First-principles data

1. ScPd (Pm-3m): OFR2 (remark: doubtful: it includes the strain energy of another functional's geometry) formation enthalpy -0.89 eV atom⁻¹ [measured: formation enthalpy -179 kJ/mol]
2. orthorhombic Fe3Ge2Mn3 (Pmmn), 2 + 2 superlattice: r²SCAN (remark: doubtful: it includes the strain energy of another functional's geometry) formation enthalpy 0.07 eV atom⁻¹
3. orthorhombic GeHf3N (Cmcm): PET-OMat-S (machine-learned potential) formation enthalpy -1.13 eV atom⁻¹
4. CdHfPd2 (Fm-3m): GGA-PBEsol formation enthalpy -0.61 eV atom⁻¹
5. tetragonal AgSeTl (P4/nmm): HSE formation enthalpy -0.32 eV atom⁻¹ [measured: AgSeTl (phase not stated): formation enthalpy -74.3 kJ/mol (298 K, EMF)]
6. rhombohedral AlGa2InO4 (R-3m), 2 + 2 superlattice: SevenNet-l3i5 (machine-learned potential) formation enthalpy -1.62 eV atom⁻¹
7. tetragonal dizirconium silicide (Zr2Si) (P4/nmm): GGA-PBEsol formation enthalpy -0.74 eV atom⁻¹ [measured: Zr2Si (CuAl2 type, I4/mcm): formation enthalpy -50 kcal/mol (298 K)]
8. trigonal Cu2LiP2Y (P-3m1): mBEEF (remark: doubtful: it includes the strain energy of another functional's geometry) formation enthalpy -0.87 eV atom⁻¹